Simulation summary

ordered Cd₀.₅Hg₀.₅Se₀.₅Te₀.₅ (P3m1), neutral Hg-on-Cd antisite, 36-atom cell, from the pure elements by DFT (r2SCAN) (remark: doubtful: it includes the strain energy of another functional's geometry) => formation enthalpy 0.8 eV
CsCl-type AlSc by DFT-PBEsol => Poisson's ratio (Hill) 0.266
VScTe₁₀ (Amm2), atomically thin sheet, 2 layers by PBE+D3(BJ) (remark: doubtful) => cleaving energy 0.4 J m⁻²
Al₃NiPtTi(010) surface (Amm2), 3.9 Å film by WC => electronic density of states near the Fermi level (within about 0.2 eV) 0.759 states/eV per atom
ordered Hf₀.₅Ti₀.₅IrSi₂ (Pm), Si-site Zn (site 4 of 4), under +2% of biaxial strain in the (001) plane (on the ordered crystal's own axes), 25% Zn by AM05 => electronic density of states near the Fermi level (within about 0.4 eV) 0.415 states/eV per atom
Zr₂Cu (I4/mmm) by DFT (r2SCAN) => volume 19 Å³ per atom; vs experiment: volume 19.33 Å³/atom (diffraction)
CSi₃(11-20) surface (P3m1), 6.8 Å film by DFT-PBEsol => mean nearest-neighbour distance 1.976 Å, distance between the top and bottom atomic planes of the slab 6.500 Å, smallest interatomic separation 1.821 Å
SiO₂ (silicon dioxide) (P2₁3), neutral Si vacancy (site 1 of 2), 24-atom cell, Si-rich by DFT (r2SCAN) => formation enthalpy 16.9 eV